Within DFT-PBE, A-type Y2O3 (P-3m1) (remark: without LO-TO splitting) is found to have a highest-frequency Γ mode without LO–TO splitting of 485 cm-1. Experimentally, Y2O3 (Ia-3) has a highest zone-centre phonon of 592 cm⁻¹ (powder, Raman).
InGaAlP3 (P3m1) (+2% equibiaxial strain in (0001)) was studied in DFT-PBEsol (remark: without LO-TO splitting), where its highest-frequency Γ mode without LO–TO splitting equals 429 cm-1.
Within DFT-PBE, B1 NbC (remark: without LO-TO splitting) is found to have a highest-frequency Γ mode without LO–TO splitting of 517 cm-1. As measured, it has a zone-centre TO phonon of 17 THz (zone-centre optical mode, TO and LO not distinguished).
Within rVV10, In2Ge2O5 (P-3m1) (remark: without LO-TO splitting) is found to have a highest-frequency Γ mode without LO–TO splitting of 463 cm-1.
Within DFT-PBEsol, AlB2-type NbB2 (P6/mmm) (remark: without LO-TO splitting) is found to have a highest-frequency Γ mode without LO–TO splitting of 811 cm-1.
Pb3Ge (C2/m) was studied in SevenNet-0 (machine-learned potential) (remark: without LO-TO splitting), where its highest-frequency Γ mode without LO–TO splitting equals 141 cm-1.
Within PET-OMat-S (machine-learned potential), In6Al2N7Sb (Cm) (remark: without LO-TO splitting) is found to have a highest-frequency Γ mode without LO–TO splitting of 695 cm-1.
1T-TiS2 (P-3m1) was studied in DFT (LDA) (remark: without LO-TO splitting), where its highest-frequency Γ mode without LO–TO splitting equals 391 cm-1.
Within PET-OMAD-S+D3(BJ) (machine-learned potential), Mo4S3Se2Te3 (Pm) (remark: without LO-TO splitting) is found to have a highest-frequency Γ mode without LO–TO splitting of 405 cm-1.
GaVC2 (P63mc) was studied in RPBE (remark: without LO-TO splitting), where its highest-frequency Γ mode without LO–TO splitting equals 803 cm-1.
AlGaB2As4 (P-42m) was studied in DFT-PBEsol (remark: without LO-TO splitting), where its highest-frequency Γ mode without LO–TO splitting equals 606 cm-1.
GeHfO4 (Cmmm) (-2.4% uniaxial deformation along [001], cell otherwise fixed) was studied in SevenNet-l3i5 (machine-learned potential) (remark: without LO-TO splitting), where its highest-frequency Γ mode without LO–TO splitting equals 779 cm-1.